formula	space group	method	result	experiment
ZnGa2O4 spinel	-	Boltzmann equation in the hybrid HSE06	proportion of lattice thermal conductivity due to interband phonon tunnelling at room temperature (Boltzmann transport, HSE06) 3.15 %; ratio of κL along the most conductive direction to that along the least conductive at room temperature (Boltzmann transport, HSE06) 1.00; smallest principal value of the HSE06 BTE lattice thermal conductivity tensor at room temperature 23.32 W/mK; average phonon broadening relative to mode frequency at room temperature from the BTE with the HSE06 hybrid functional 1.59 %; orientation-averaged phonon thermal conductivity at room temperature calculated with the HSE06 hybrid functional 23.32 W/mK	thermal conductivity = 22.1 W/(m K) (single crystal, 295 K, laser flash diffusivity)
Na3MoN3	No. 9	Boltzmann equation in the hybrid HSE06	proportion of lattice thermal conductivity due to interband phonon tunnelling at room temperature (Boltzmann transport, HSE06) 33.97 %; ratio of κL along the most conductive direction to that along the least conductive at room temperature (Boltzmann transport, HSE06) 1.63; smallest principal value of the HSE06 BTE lattice thermal conductivity tensor at room temperature 1.18 W/mK; average phonon broadening relative to mode frequency at room temperature from the BTE with the HSE06 hybrid functional 4.78 %; orientation-averaged phonon thermal conductivity at room temperature calculated with the HSE06 hybrid functional 1.55 W/mK	-
In3GaO6	No. 148	Boltzmann equation in the hybrid HSE06	proportion of lattice thermal conductivity due to interband phonon tunnelling at room temperature (Boltzmann transport, HSE06) 6.00 %; ratio of κL along the most conductive direction to that along the least conductive at room temperature (Boltzmann transport, HSE06) 1.18; smallest principal value of the HSE06 BTE lattice thermal conductivity tensor at room temperature 9.80 W/mK; mean phonon Γ/ω (HSE06, 300 K) 2.2 %; orientation-averaged phonon thermal conductivity at room temperature calculated with the HSE06 hybrid functional 11.01 W/mK	-
Gd3ScO6	No. 36	Boltzmann equation in the hybrid HSE06	proportion of lattice thermal conductivity due to interband phonon tunnelling at room temperature (Boltzmann transport, HSE06) 12.74 %; average phonon broadening relative to mode frequency at room temperature from the BTE with the HSE06 hybrid functional 2.84 %	-
Mg2InAsN4	No. 31	Boltzmann equation in the hybrid HSE06	proportion of lattice thermal conductivity due to interband phonon tunnelling at room temperature (Boltzmann transport, HSE06) 0.40 %; ratio of κL along the most conductive direction to that along the least conductive at room temperature (Boltzmann transport, HSE06) 1.34; lowest principal lattice thermal conductivity κ_lat at room temperature with the HSE06 hybrid functional 32.3 W/mK; average phonon broadening relative to mode frequency at room temperature from the BTE with the HSE06 hybrid functional 0.54 %; average κL at room temperature (HSE06, BTE) 39.33 W/mK	-
In5SnSb3Te	No. 1	Boltzmann equation in the hybrid HSE06	proportion of lattice thermal conductivity due to interband phonon tunnelling at room temperature (Boltzmann transport, HSE06) 1.66 %; mean phonon Γ/ω (HSE06, 300 K) 1.2 %	-
KNd2NbO6	No. 12	Boltzmann equation in the hybrid HSE06	proportion of lattice thermal conductivity due to interband phonon tunnelling at room temperature (Boltzmann transport, HSE06) 12.63 %; ratio of κL along the most conductive direction to that along the least conductive at room temperature (Boltzmann transport, HSE06) 1.51; smallest principal value of the HSE06 BTE lattice thermal conductivity tensor at room temperature 2.86 W/mK; average phonon broadening relative to mode frequency at room temperature from the BTE with the HSE06 hybrid functional 2.73 %; orientation-averaged phonon thermal conductivity at room temperature calculated with the HSE06 hybrid functional 3.54 W/mK	-
HgZnSeS	No. 160	Boltzmann equation in the hybrid HSE06	proportion of lattice thermal conductivity due to interband phonon tunnelling at room temperature (Boltzmann transport, HSE06) 2.00 %; ratio of κL along the most conductive direction to that along the least conductive at room temperature (Boltzmann transport, HSE06) 1.29; smallest principal value of the HSE06 BTE lattice thermal conductivity tensor at room temperature 2.95 W/mK; average phonon broadening relative to mode frequency at room temperature from the BTE with the HSE06 hybrid functional 3.30 %; orientation-averaged phonon thermal conductivity at room temperature calculated with the HSE06 hybrid functional 3.5 W/mK	-
chalcopyrite MgSiAs2	-	Boltzmann equation in the hybrid HSE06	proportion of lattice thermal conductivity due to interband phonon tunnelling at room temperature (Boltzmann transport, HSE06) 0.63 %; ratio of κL along the most conductive direction to that along the least conductive at room temperature (Boltzmann transport, HSE06) 1.00; smallest principal value of the HSE06 BTE lattice thermal conductivity tensor at room temperature 19.91 W/mK; average phonon broadening relative to mode frequency at room temperature from the BTE with the HSE06 hybrid functional 0.53 %; orientation-averaged phonon thermal conductivity at room temperature calculated with the HSE06 hybrid functional 19.9 W/mK	-
spinel ZnIn2O4	Fd-3m	Boltzmann equation in the hybrid HSE06	proportion of lattice thermal conductivity due to interband phonon tunnelling at room temperature (Boltzmann transport, HSE06) 2.60 %; ratio of κL along the most conductive direction to that along the least conductive at room temperature (Boltzmann transport, HSE06) 1.00; lowest principal lattice thermal conductivity κ_lat at room temperature with the HSE06 hybrid functional 17.0 W/mK; average phonon broadening relative to mode frequency at room temperature from the BTE with the HSE06 hybrid functional 1.61 %; average κL at room temperature (HSE06, BTE) 16.98 W/mK	-
SrPo	Fm-3m	Boltzmann equation in the hybrid HSE06	proportion of lattice thermal conductivity due to interband phonon tunnelling at room temperature (Boltzmann transport, HSE06) 0.67 %; ratio of κL along the most conductive direction to that along the least conductive at room temperature (Boltzmann transport, HSE06) 1.00; lowest principal lattice thermal conductivity κ_lat at room temperature with the HSE06 hybrid functional 5.60 W/mK; average phonon broadening relative to mode frequency at room temperature from the BTE with the HSE06 hybrid functional 1.40 %; average κL at room temperature (HSE06, BTE) 5.60 W/mK	-
ZrTiO4	No. 18	Boltzmann equation in the hybrid HSE06	proportion of lattice thermal conductivity due to interband phonon tunnelling at room temperature (Boltzmann transport, HSE06) 20.45 %; ratio of κL along the most conductive direction to that along the least conductive at room temperature (Boltzmann transport, HSE06) 1.54; smallest principal value of the HSE06 BTE lattice thermal conductivity tensor at room temperature 2.77 W/mK; average phonon broadening relative to mode frequency at room temperature from the BTE with the HSE06 hybrid functional 4.74 %; average κL at room temperature (HSE06, BTE) 3.62 W/mK; directionally averaged HSE06 κL at room temperature with 20 nm grains 2.28 W/mK	-
LuOF	P21/c	Boltzmann equation in the hybrid HSE06	proportion of lattice thermal conductivity due to interband phonon tunnelling at room temperature (Boltzmann transport, HSE06) 4.15 %; ratio of κL along the most conductive direction to that along the least conductive at room temperature (Boltzmann transport, HSE06) 1.67; smallest principal value of the HSE06 BTE lattice thermal conductivity tensor at room temperature 5.27 W/mK; average phonon broadening relative to mode frequency at room temperature from the BTE with the HSE06 hybrid functional 2.08 %; orientation-averaged phonon thermal conductivity at room temperature calculated with the HSE06 hybrid functional 7.13 W/mK	-
Sr5Nb4O15	P-3c1	Boltzmann equation in the hybrid HSE06	proportion of lattice thermal conductivity due to interband phonon tunnelling at room temperature (Boltzmann transport, HSE06) 39.36 %; average phonon broadening relative to mode frequency at room temperature from the BTE with the HSE06 hybrid functional 3.81 %	-
LiSrBi	Pnma	Boltzmann equation in the hybrid HSE06	proportion of lattice thermal conductivity due to interband phonon tunnelling at room temperature (Boltzmann transport, HSE06) 3.00 %; ratio of κL along the most conductive direction to that along the least conductive at room temperature (Boltzmann transport, HSE06) 1.63; smallest principal value of the HSE06 BTE lattice thermal conductivity tensor at room temperature 1.77 W/mK; average phonon broadening relative to mode frequency at room temperature from the BTE with the HSE06 hybrid functional 2.20 %; orientation-averaged phonon thermal conductivity at room temperature calculated with the HSE06 hybrid functional 2.36 W/mK	-
NiSiO3	No. 15	Boltzmann equation in the hybrid HSE06	proportion of lattice thermal conductivity due to interband phonon tunnelling at room temperature (Boltzmann transport, HSE06) 10.33 %; average phonon broadening relative to mode frequency at room temperature from the BTE with the HSE06 hybrid functional 1.97 %	-
Y3Cu3Sb4	No. 220	Boltzmann equation in the hybrid HSE06	proportion of lattice thermal conductivity due to interband phonon tunnelling at room temperature (Boltzmann transport, HSE06) 9.35 %; ratio of κL along the most conductive direction to that along the least conductive at room temperature (Boltzmann transport, HSE06) 1.00; smallest principal value of the HSE06 BTE lattice thermal conductivity tensor at room temperature 2.54 W/mK; average phonon broadening relative to mode frequency at room temperature from the BTE with the HSE06 hybrid functional 1.02 %; orientation-averaged phonon thermal conductivity at room temperature calculated with the HSE06 hybrid functional 2.54 W/mK	thermal conductivity = 3.8 W/(m K) (300 K, less the electrons' part)
Ca3GaAs3	No. 62	Boltzmann equation in the hybrid HSE06	proportion of lattice thermal conductivity due to interband phonon tunnelling at room temperature (Boltzmann transport, HSE06) 13.00 %; ratio of κL along the most conductive direction to that along the least conductive at room temperature (Boltzmann transport, HSE06) 2.38; smallest principal value of the HSE06 BTE lattice thermal conductivity tensor at room temperature 1.23 W/mK; average phonon broadening relative to mode frequency at room temperature from the BTE with the HSE06 hybrid functional 1.50 %; average κL at room temperature (HSE06, BTE) 1.89 W/mK; directionally averaged HSE06 κL at room temperature with 20 nm grains 1.11 W/mK	-
SiO2	No. 122	Boltzmann equation in the hybrid HSE06	proportion of lattice thermal conductivity due to interband phonon tunnelling at room temperature (Boltzmann transport, HSE06) 7.26 %; ratio of κL along the most conductive direction to that along the least conductive at room temperature (Boltzmann transport, HSE06) 1.05; smallest principal value of the HSE06 BTE lattice thermal conductivity tensor at room temperature 8.26 W/mK; average phonon broadening relative to mode frequency at room temperature from the BTE with the HSE06 hybrid functional 3.39 %; orientation-averaged phonon thermal conductivity at room temperature calculated with the HSE06 hybrid functional 8.55 W/mK	SiO2 (amorphous, fused quartz): thermal conductivity = 1.38 W/(m K) (300 K)
CuPt-ordered GaAlAs2	No. 160	Boltzmann equation in the hybrid HSE06	proportion of lattice thermal conductivity due to interband phonon tunnelling at room temperature (Boltzmann transport, HSE06) 0.17 %; ratio of κL along the most conductive direction to that along the least conductive at room temperature (Boltzmann transport, HSE06) 1.18; smallest principal value of the HSE06 BTE lattice thermal conductivity tensor at room temperature 39.36 W/mK; average phonon broadening relative to mode frequency at room temperature from the BTE with the HSE06 hybrid functional 0.31 %; orientation-averaged phonon thermal conductivity at room temperature calculated with the HSE06 hybrid functional 44.2 W/mK	Al0.5Ga0.5As (alloy, F-43m): thermal conductivity = 11 W/(m K) (alloy)
chalcopyrite BeGeAs2	-	Boltzmann equation in the hybrid HSE06	proportion of lattice thermal conductivity due to interband phonon tunnelling at room temperature (Boltzmann transport, HSE06) 0.29 %; ratio of κL along the most conductive direction to that along the least conductive at room temperature (Boltzmann transport, HSE06) 1.02; smallest principal value of the HSE06 BTE lattice thermal conductivity tensor at room temperature 49.87 W/mK; average phonon broadening relative to mode frequency at room temperature from the BTE with the HSE06 hybrid functional 0.23 %; average κL at room temperature (HSE06, BTE) 50.60 W/mK; directionally averaged HSE06 κL at room temperature with 20 nm grains 5.75 W/mK	-
Ag2ZrTe3	No. 12	Boltzmann equation in the hybrid HSE06	proportion of lattice thermal conductivity due to interband phonon tunnelling at room temperature (Boltzmann transport, HSE06) 12.53 %; ratio of κL along the most conductive direction to that along the least conductive at room temperature (Boltzmann transport, HSE06) 1.93; smallest principal value of the HSE06 BTE lattice thermal conductivity tensor at room temperature 0.59 W/mK; average phonon broadening relative to mode frequency at room temperature from the BTE with the HSE06 hybrid functional 5.12 %; orientation-averaged phonon thermal conductivity at room temperature calculated with the HSE06 hybrid functional 0.90 W/mK	-
K2NaAlP2	No. 72	Boltzmann equation in the hybrid HSE06	proportion of lattice thermal conductivity due to interband phonon tunnelling at room temperature (Boltzmann transport, HSE06) 6.34 %; ratio of κL along the most conductive direction to that along the least conductive at room temperature (Boltzmann transport, HSE06) 2.23; smallest principal value of the HSE06 BTE lattice thermal conductivity tensor at room temperature 1.58 W/mK; average phonon broadening relative to mode frequency at room temperature from the BTE with the HSE06 hybrid functional 2.04 %; orientation-averaged phonon thermal conductivity at room temperature calculated with the HSE06 hybrid functional 2.48 W/mK	-
trigonal Y2O2S	-	Boltzmann equation in the hybrid HSE06	proportion of lattice thermal conductivity due to interband phonon tunnelling at room temperature (Boltzmann transport, HSE06) 0.87 %; ratio of κL along the most conductive direction to that along the least conductive at room temperature (Boltzmann transport, HSE06) 1.44; smallest principal value of the HSE06 BTE lattice thermal conductivity tensor at room temperature 11.63 W/mK; mean phonon Γ/ω (HSE06, 300 K) 1.1 %; average κL at room temperature (HSE06, BTE) 15.02 W/mK	-
Ba2Cu3O5	No. 65	Boltzmann equation in the hybrid HSE06	proportion of lattice thermal conductivity due to interband phonon tunnelling at room temperature (Boltzmann transport, HSE06) 8.40 %; average phonon broadening relative to mode frequency at room temperature from the BTE with the HSE06 hybrid functional 2.75 %	-
cation-ordered wurtzite Zn3WN4	-	Boltzmann equation in the hybrid HSE06	proportion of lattice thermal conductivity due to interband phonon tunnelling at room temperature (Boltzmann transport, HSE06) 0.50 %; ratio of κL along the most conductive direction to that along the least conductive at room temperature (Boltzmann transport, HSE06) 1.24; smallest principal value of the HSE06 BTE lattice thermal conductivity tensor at room temperature 33.01 W/mK; average phonon broadening relative to mode frequency at room temperature from the BTE with the HSE06 hybrid functional 0.66 %; average κL at room temperature (HSE06, BTE) 36.79 W/mK; directionally averaged HSE06 κL at room temperature with 50 nm grains 10.0 W/mK	-
ZnGeO3 ilmenite	-	Boltzmann equation in the hybrid HSE06	proportion of lattice thermal conductivity due to interband phonon tunnelling at room temperature (Boltzmann transport, HSE06) 4.26 %; ratio of the largest to the smallest principal lattice thermal conductivity at room temperature calculated with the HSE06 hybrid functional 1.59; lowest principal lattice thermal conductivity κ_lat at room temperature with the HSE06 hybrid functional 6.38 W/mK; mean phonon Γ/ω (HSE06, 300 K) 1.9 %; average κL at room temperature (HSE06, BTE) 8.91 W/mK	-
MgV2O5	No. 63	Boltzmann equation in the hybrid HSE06	proportion of lattice thermal conductivity due to interband phonon tunnelling at room temperature (Boltzmann transport, HSE06) 6.39 %; average phonon broadening relative to mode frequency at room temperature from the BTE with the HSE06 hybrid functional 2.31 %	-
Cd2ZnS3	Imm2	Boltzmann equation in the hybrid HSE06	proportion of lattice thermal conductivity due to interband phonon tunnelling at room temperature (Boltzmann transport, HSE06) 0.72 %; ratio of κL along the most conductive direction to that along the least conductive at room temperature (Boltzmann transport, HSE06) 1.13; smallest principal value of the HSE06 BTE lattice thermal conductivity tensor at room temperature 11.38 W/mK; average phonon broadening relative to mode frequency at room temperature from the BTE with the HSE06 hybrid functional 1.03 %; orientation-averaged phonon thermal conductivity at room temperature calculated with the HSE06 hybrid functional 12.16 W/mK	-
NaLuO2	No. 166	Boltzmann equation in the hybrid HSE06	proportion of lattice thermal conductivity due to interband phonon tunnelling at room temperature (Boltzmann transport, HSE06) 1.89 %; ratio of κL along the most conductive direction to that along the least conductive at room temperature (Boltzmann transport, HSE06) 2.92; smallest principal value of the HSE06 BTE lattice thermal conductivity tensor at room temperature 4.36 W/mK; average phonon broadening relative to mode frequency at room temperature from the BTE with the HSE06 hybrid functional 2.45 %; orientation-averaged phonon thermal conductivity at room temperature calculated with the HSE06 hybrid functional 9.93 W/mK	-
Y2Te3	No. 70	Boltzmann equation in the hybrid HSE06	proportion of lattice thermal conductivity due to interband phonon tunnelling at room temperature (Boltzmann transport, HSE06) 6.83 %; ratio of the largest to the smallest principal lattice thermal conductivity at room temperature calculated with the HSE06 hybrid functional 1.09; lowest principal lattice thermal conductivity κ_lat at room temperature with the HSE06 hybrid functional 2.42 W/mK; mean phonon Γ/ω (HSE06, 300 K) 1.2 %; average κL at room temperature (HSE06, BTE) 2.49 W/mK	-
In2(CN2)3	No. 167	Boltzmann equation in the hybrid HSE06	proportion of lattice thermal conductivity due to interband phonon tunnelling at room temperature (Boltzmann transport, HSE06) 10.24 %; ratio of κL along the most conductive direction to that along the least conductive at room temperature (Boltzmann transport, HSE06) 1.95; smallest principal value of the HSE06 BTE lattice thermal conductivity tensor at room temperature 3.50 W/mK; average phonon broadening relative to mode frequency at room temperature from the BTE with the HSE06 hybrid functional 2.51 %; average κL at room temperature (HSE06, BTE) 4.60 W/mK; directionally averaged HSE06 κL at room temperature with 20 nm grains 2.36 W/mK	-